- K2C2O4 [#14]: r2SCAN+rVV10 volume 14 A^3/atom [lab value: K2C2O4 (Pbam): volume = 14.35 Å³/atom (diffraction)]
- LiGdGe28Te6Se24 [#6]: r2SCAN volume 25 A^3/atom
- cesium scandium telluride CsSc3Te5 [#11]: r2SCAN+rVV10 volume 33 A^3/atom
- LiTi3CN3 [#47]: r2SCAN volume 9 A^3/atom
- gallium iridium oxide Ga3IrO6 [#11]: r2SCAN volume 11 A^3/atom
- Sn12Ge11TeO48 [#1]: B3LYP volume 11 A^3/atom
- ZrNb7In20 intermetallic [#63]: r2SCAN volume 22 A^3/atom
- nickel iridium antimonide NiIrSb3 [#62]: PBEsol volume 20 A^3/atom
- Ca2PN3 [#36]: r2SCAN volume 14 A^3/atom
- lutetium indium silicide Lu2InSi2 [#127]: r2SCAN volume 20 A^3/atom
- barium lead oxide BaPbO2 [#15]: r2SCAN+rVV10 volume 20 A^3/atom
- Cu4NiPt4IrTe11I4 [#12]: r2SCAN+rVV10 volume 26 A^3/atom
- MoO3·H2O [P-1]: r2SCAN volume 11 A^3/atom
- lanthanum iridium oxide LaIr2O6 [#162]: r2SCAN volume 14 A^3/atom
- scandium hafnium silicide ScHfSi4 [#38]: r2SCAN volume 16 A^3/atom
- sodium platinum oxide Na2PtO2 [#71]: r2SCAN volume 14 A^3/atom [lab value: volume = 13.71 Å³/atom (diffraction)]
- orthorhombic NaTaO3 [#62]: r2SCAN volume 12 A^3/atom [lab value: volume = 11.74 Å³/atom (diffraction)]
- MgZr12TlC6Te4 [P-6]: r2SCAN volume 18 A^3/atom
- ZrRu2 intermetallic [#227]: r2SCAN volume 16 A^3/atom [lab value: ZrRu2 (P63/mmc): volume = 16.23 Å³/atom (diffraction)]
- Y3BiS6 [Ia-3]: r2SCAN volume 26 A^3/atom
- yttrium bismuth oxide YBiO4 [#65]: r2SCAN+rVV10 volume 14 A^3/atom
- lithium chromium vanadium oxide LiCrV4O12 [#15]: r2SCAN+U volume 11 A^3/atom
- L21 TiMnCo2: r2SCAN volume 12 A^3/atom
- Mo2Zn3Ga intermetallic [#213]: r2SCAN volume 14 A^3/atom
- yttrium cobalt silicide YCo4Si [#187]: r2SCAN volume 14 A^3/atom
- neodymium zirconium oxide Nd2Zr2O7 [#227]: r2SCAN volume 14 A^3/atom [lab value: volume = 13.86 Å³/atom (diffraction)]
- full-Heusler Ru2VGa: r2SCAN volume 13 A^3/atom
- yttrium silicide Y3Si4 [#63]: r2SCAN volume 21 A^3/atom
- CdIn4Sb4S [R3m]: r2SCAN+rVV10 volume 33 A^3/atom
- KBiSi2O4 [P-3m1]: r2SCAN volume 20 A^3/atom
- lanthanum silver telluride LaAgTe2 [#166]: r2SCAN+rVV10 volume 31 A^3/atom
- calcium titanium nitride Ca7TiN6 [#72]: r2SCAN volume 16 A^3/atom